First-principles data

Within HSE06, BaZn2AgSi in I4mm (in the unit cell of BaMg2AgSi) is found to have a density of states within about 0.2 eV of the Fermi level of 0.368 states/eV per atom.
Within PBEsol, Ba3Mg3AsP2H3 in R3 is found to have an elastic Debye temperature of 316.7 K.
Within PBEsol, cadmium carbodiimide (CdCN2) in I-42d is found to have an elastic constant C33 of 150.9 GPa, an elastic constant C44 of 13.62 GPa, a Poisson's ratio (Hill average) of 0.392, a longitudinal speed of sound in a polycrystal of 4.196 km/s, a transverse speed of sound in a polycrystal of 1.766 km/s and an elastic Debye temperature of 233.0 K.
TaCoIr2 in I-4m2 was studied in MACE-MPA-0 (machine-learned potential), where its formation energy equals -0.41 eV/atom.
Within r2SCAN+rVV10, B4P3N in Imm2 ((010) biaxial strain, ε = +1%) is found to have a lattice constant a of 6.151 Å, a lattice constant b of 7.374 Å, a lattice constant c of 5.287 Å, a density of 2.079 g/cm³, a mean distance to the nearest neighbour of 1.653 Å and a shortest distance from B to its first shell of neighbours of 1.477 Å.
BaRaSe2 in Pmmm (3/3 superlattice) was studied in PBEsol (remark: doubtful), where its mean electron effective mass equals 0.41 m_e.
BaC2 in C2/m was studied in PET-MAD-S 1.6+D3(BJ) (machine-learned potential) (remark: without LO-TO splitting), where its highest zone-center phonon frequency equals 1908 cm-1. In the lab, BaC2 (I4/mmm) shows a highest zone-centre phonon of 1831 cm⁻¹ (powder, Raman).
Within r2SCAN+SOC, NbZn3Pt4 in I4/mmm is found to have a volume of 14.9 Å³/atom.
Within SevenNet-0 (machine-learned potential), V2CAl in R-3m is found to have a volume of 12.1 Å³/atom.
Heusler MnPd2In ((001) biaxial strain, ε = +1.5%) was studied in SOGGA, where its net magnetic moment equals 1.05 μB/atom.
Within r2SCAN, KInC2O6 in R-3 is found to have a formation energy of -1.77 eV/atom.
Cd2Be4SOTe4 in C2 was studied in PBEsol, where its formation energy equals -0.54 eV/atom.
K2VMnF6 in Fm-3m was studied in PBEsol+U, where its Poisson's ratio (Hill average) equals 0.304, its longitudinal speed of sound in a polycrystal equals 5.687 km/s, its transverse speed of sound in a polycrystal equals 3.016 km/s and its elastic Debye temperature equals 411.4 K.
Within r2SCAN, LiBa4B3N6 in Im-3m is found to have a lowest optical phonon at the zone centre (negative if imaginary) of -171.9 cm⁻¹, a mean electronic relative permittivity of 4.085, a long-wavelength refractive index (mean over directions) of 2.021 and a birefringence (extraordinary less ordinary index) of 0.000.
Within r2SCAN+D3(BJ), Y3Lu3WO12 in R3 is found to have a highest zone-centre vibration of the computed cell of 807.9 cm⁻¹ and an energy of mixing from Y6WO12 and Lu6WO12 in the R-3 structure of 1.879 meV/atom.
BeHg3Se2Te2 in Cmm2 was studied in GAM (remark: without LO-TO splitting), where its highest zone-center phonon frequency equals 416 cm-1.